Calculated properties

* InAgB4C4 in P2/m: DFT (PBE) lattice constant a 4.717 Å, lattice constant b 2.795 Å, lattice constant c 8.725 Å, density 4.569 g/cm³, mean distance to the nearest neighbour 1.717 Å, β of the conventional cell 97.32 °
* SnGe in P63/mmc: DFT (PBE) volume 25.1 Å³/atom
* fluorite-type cobalt disilicide, 6 GPa: GFN1-xTB (tight binding) (remark: without LO-TO splitting) top optical phonon 366 cm-1
* tetragonal IrV, -0.75% equibiaxial strain in (001): DFT (PBE) volume 13.8 Å³/atom; vs expt.: unstrained IrV (P4/mmm): volume 14.00 Å³/atom (diffraction)
* B2 FeCo in Pm-3m: DFT-LDA bulk modulus 235 GPa; vs expt.: bulk modulus 188 GPa (300 K)
* HfTiCN in Cm, -1.5% [010] uniaxial strain: DFT (PBEsol) lattice constant a 13.70 Å, lattice constant b 3.069 Å, lattice constant c 6.249 Å, density 9.825 g/cm³, mean distance to the nearest neighbour 2.159 Å, shortest distance from Ti to its first shell of neighbours 2.118 Å
* FeTiSr2O6 in Fm-3m, -1.5% [110] uniaxial strain: SCAN (remark: doubtful: the run may have ended in a false, metastable or unconverged electronic or spin state) density of states within about 0.2 eV of the Fermi level 0.302 states/eV per atom, spin polarisation near the Fermi level -100 %, largest spin moment on one atom 1.611 μB
* Ba2CsBr5 in I4/mcm: DFT (PBE) energy of formation -2.22 eV/atom
* MgCuAl2 in Cmcm, +2.25% shear strain between [100] and [010]: DFT (PBEsol) density of states within about 0.2 eV of the Fermi level 0.275 states/eV per atom
* HfGeO4 in Cmmm, +1% biaxial strain in the (001) plane: DFT-LDA mean electron mass 0.36 m_e
* pyrochlore lanthanum hafnate: PET-OMat-S+D3(BJ) (machine-learned potential) volume 14.1 Å³/atom
* TlSe-type InKS2 in I4/mcm: MACE-MPA-0 (machine-learned potential) (remark: without LO-TO splitting) top optical phonon 322 cm-1